First-principles data

Crystal  Space group  Method  Remark  Result  measured
SiTeS  Pbcm, #57  hybrid DFT (HSE06)  -  calculated smallest direct gap 1.96 eV  -
GaInAg2Te4  I-4, #82  hybrid DFT (HSE06)  -  calculated smallest direct gap 1.13 eV  AgGa0.5In0.5Te2 (alloy, I-42d): band gap = 1.16 eV (film, 295 K, optical absorption edge)
Mg2GaSbN4  Pmn21  hybrid DFT (HSE06)  -  calculated smallest direct gap 2.68 eV  -
AgCuHgSiSe4  I-4  hybrid DFT (HSE06)  -  calculated smallest direct gap 0.86 eV  -
InZn2NaTe4  I-42m, #121  hybrid DFT (HSE06)  -  calculated smallest direct gap 1.92 eV  -
V3Ca2O8  C2/m, #12  hybrid DFT (HSE06)  -  calculated smallest direct gap 2.68 eV  -
AlCu2BS4  I-4, #82  r2SCAN+rVV10  -  calculated smallest direct gap 2.10 eV  -
Dy2BaS4  I4_1/amd, #141  hybrid DFT (HSE06)  4f levels left out  calculated smallest direct gap 3.05 eV; calculated SOC-corrected band gap 2.99 eV  -
PaK3O4  Cmmm, #65  hybrid DFT (HSE06)  -  calculated smallest direct gap 4.63 eV; calculated SOC-corrected band gap 4.48 eV; density ρ 4.68 g/cm3; energy relative to competing phases 28 meV per atom  -
stannite silver zinc tin sulfide  -  hybrid DFT (HSE06)  -  calculated smallest direct gap 1.35 eV  -
Nb6Sr3O11  P-3m1, #164  hybrid DFT (HSE06)  -  calculated smallest direct gap 1.77 eV  -
defect chalcopyrite CdGa2S4  I-4  hybrid DFT (HSE06)  -  calculated smallest direct gap 3.26 eV; calculated SOC-corrected band gap 3.24 eV; density ρ 3.90 g/cm3; energy relative to competing phases -30 meV per atom  smallest direct gap = 3.25 eV (thiogallate, 300 K, forbidden transition, optical), band gap = 3.44 eV (defect chalcopyrite, 298 K), density = 4.03 g/cm³ (defect chalcopyrite)